BN in F-43m, +1.5% uniaxial strain along [111]; DFT-LDA; V/N: 5.8 Å³/atom; vs experimental value: unstrained BN (F-43m): volume 5.91 Å³/atom (diffraction)
TaN in I41md, -1% biaxial strain in the (001) plane; GGA-PBEsol; V/N: 10.5 Å³/atom; vs experimental value: unstrained TaN (P6/mmm): volume 11.28 Å³/atom (diffraction)
rhombohedral tin silicide SnSi7 in R3, no. 146, at p = 1.5 GPa; GFN1-xTB (tight binding); V/N: 20.2 Å³/atom
zincblende NbN; GGA-PBE; V/N: 13.5 Å³/atom; vs experimental value: NbN (Fm-3m): volume 10.50 Å³/atom (diffraction)
orthorhombic indium gallium aluminum antimonide InGa3AlSb5 in Imm2, no. 44, under biaxial strain of +1.2% in the (001) plane; MACE-MPA-0 (machine-learned potential); V/N: 31.3 Å³/atom
cubic ruthenium oxide RuO2 in Pa-3, no. 205; GFN1-xTB (tight binding); V/N: 9.7 Å³/atom; vs experimental value: RuO2 (P42/mnm): volume 10.45 Å³/atom (diffraction)
monoclinic zirconium tantalum telluride Zr3TaTe8 in P2/m, no. 10; PBE+D3(BJ); V/N: 27.2 Å³/atom
Ba2HfO4 in I4/mmm, at 4 GPa; GGA-PBEsol; V/N: 16.1 Å³/atom
rocksalt RbF; GGA-PBEsol; V/N: 22.0 Å³/atom; vs experimental value: volume 22.43 Å³/atom (diffraction)
hexagonal lanthanum ruthenium silicide LaRu3Si2 in P6/mmm, no. 191; PET-OMat-S (machine-learned potential) (remark: doubtful: it relaxed to a cell whose proportions differ from the given one's by over 8%); V/N: 16.9 Å³/atom; vs experimental value: LaRu3Si2 (P63/m): volume 16.55 Å³/atom (diffraction)
rhombohedral bismuth aluminum oxide BiAlO3 in R-3, no. 148; SevenNet-0+D3(BJ) (machine-learned potential) (remark: doubtful: it relaxed to a cell whose proportions differ from the given one's by over 8%); V/N: 13.0 Å³/atom
tetragonal Na2Mg5Sn3 intermetallic in I4/mmm, no. 139; DFT-LDA; V/N: 24.5 Å³/atom
hexagonal WO3 in P6/mmm, no. 191; r2SCAN meta-GGA; V/N: 15.1 Å³/atom; vs experimental value: volume 14.99 Å³/atom (diffraction)
15R-SiC in R3m, no. 160, under biaxial strain of +0.75% in the (0001) plane; PET-OMat-S (machine-learned potential); V/N: 10.6 Å³/atom; vs experimental value: unstrained SiC (P3m1): volume 10.35 Å³/atom (diffraction)
Ti4ZnSnN2 in P-6m2, -0.5% biaxial strain in the (0001) plane; DFT-LDA; V/N: 13.0 Å³/atom
orthorhombic Al3P2As in Imm2, no. 44; GGA-PBE; V/N: 21.8 Å³/atom